First-principles data

Q: What does DFT-LDA give for PbMgS2 (#156) (remark: without LO-TO splitting)?
A: The top zone-centre optical mode is 335 cm-1.

Task: estimate the DFT (PBEsol) result for RhGe (#62).
Answer: cell volume per atom 14.8 Å^3/atom
When it is measured, the volume is 15.01 Å³/atom (diffraction).

Q: What does GFN1-xTB (tight binding) give for In2AlP2As (P3m1)?
A: The modulus of rigidity (Hill average) is 21.35 GPa, the modulus of elasticity (Hill average) is 57.50 GPa, the elastic tensor component C11 is 95.57 GPa, the elastic tensor component C12 is 48.88 GPa, the elastic tensor component C13 is 41.60 GPa and the elastic tensor component C33 is 107.2 GPa.

Task: estimate the vdW-DF result for KLuS2 (#166).
Answer: me* 0.56 m_e

Task: estimate the SevenNet-0 (machine-learned potential) result for MnTe (#194) (remark: doubtful: it relaxed to a cell whose proportions differ from the given one's by over 8%).
Answer: ΔEf -0.13 eV per atom
In the lab, it shows a formation enthalpy of -111.3 kJ/mol (powder, 298 K, calorimetry).

Q: What does r2SCAN meta-GGA give for Sr2RuO2S2 (#44) ((001) plane strained biaxially by -1%)?
A: The cell parameter a is 3.810 Å, the length of lattice vector b is 4.544 Å, the unit-cell edge length c is 14.60 Å, the density is 4.894 g/cc, the ⟨dNN⟩ is 2.307 Å and the shortest S–neighbor distance in the first coordination shell is 2.342 Å.

Task: estimate the PW91 result for ZnGeTe2 (#123) (lattice fixed to that of ZnCdTe2).
Answer: DOS within ~0.2 eV of EF 0.259 states/eV per atom and average band velocity magnitude at EF 5.439 10⁵ m/s

Q: What does DFT (PBEsol) give for HfZrTi2O8 (Pm)?
A: The me* is 1.34 m_e.

Q: What does DFT-LDA give for Sr2HfPbO6 (#87)?
A: The ΔEf is -2.86 eV per atom.

Q: What does PET-OMAD-S (machine-learned potential) give for a 2D form of WTe2 (uniaxial strain εxx = +3%, x ∥ shortest lattice vector)?
A: The strain energy is 8.548 meV atom⁻¹ and the uniaxial stress (tension positive) is 2.495 N/m.

Q: What does PBE0 give for ordered Zr0.5Ti0.5O2 (#11)?
A: The calculated bandgap energy is 5.16 eV.
When Zr0.5Ti0.5O2 (alloy, Pbcn) is measured, the band gap is 3.65 eV (diffuse reflectance at room temperature).

Task: estimate the rigid-ion Morse (force field) result for BaAl2SnO6 (R32).
Answer: cell volume per atom 11.1 Å^3/atom